GdVO4 in I41/amd
functional: BEEF-vdW
isotropic modulus of rigidity: 44.6 GPa
E_iso: 118 GPa
isotropic transverse contraction ratio: 0.327
elastic tensor component C11: 203 GPa
elastic tensor component C12: 37.4 GPa
elastic tensor component C13: 73.8 GPa

uranium trisilicide in Pm-3m
functional: HSE06+D3
μ_spin(U): 1.25 μB

alpha-trilithium borate
functional: r2SCAN0
atomic volume: 8 Å³/atom
experiment: volume 8.74 Å³/atom (diffraction)

zirconium disilicide in Cmcm
functional: SCAN
lattice parameter a: 3.690 Å
b lattice parameter: 14.841 Å
lattice parameter c: 3.658 Å
experiment: a = 3.706, b = 14.735, c = 3.672 Å (diffraction, on the paper's own axes)

Cu3CdTi4O12 in Im-3
functional: HSE06+D3
remark: of the electrons alone, at long wavelengths
refractive index (RI): 2.44
optical birefringence: 0.000

rutile tin(IV) oxide
functional: HSEsol
highest zone-centre mode frequency (LO/TO splitting included): 792 1/cm

K4Nb2S11 in Pca2_1, on the r2SCAN+rVV10 structure
functional: mBJ
theoretical band gap Eg: 1.9 eV

iridarsenite (iridium diarsenide) in P2_1/c, on the r2SCAN structure
functional: evGW0
theoretical lowest direct bandgap: 1.60 eV

Li2In2SiS6 in Cc
functional: PBE0
atomic volume: 22 Å³/atom
experiment: volume 21.87 Å³/atom (296 K, diffraction)

antifluorite dirubidium sulfide in Fm-3m
functional: PET-OMat (a learned potential that was trained on PBE), at its own relaxed structure and not DFT's
atomic volume: 40 Å³/atom
experiment: volume 37.31 Å³/atom (diffraction)

face-centered cubic platinum
functional: HSE06
atomic volume: 15 Å³/atom
experiment: volume 15.09 Å³/atom (diffraction)

K2ZnSn2Se6 in P4/ncc
functional: HSE06
lattice parameter a: 8.403 Å
lattice parameter c: 19.748 Å
experiment: a = 8.151, c = 19.57 Å (293 K, diffraction)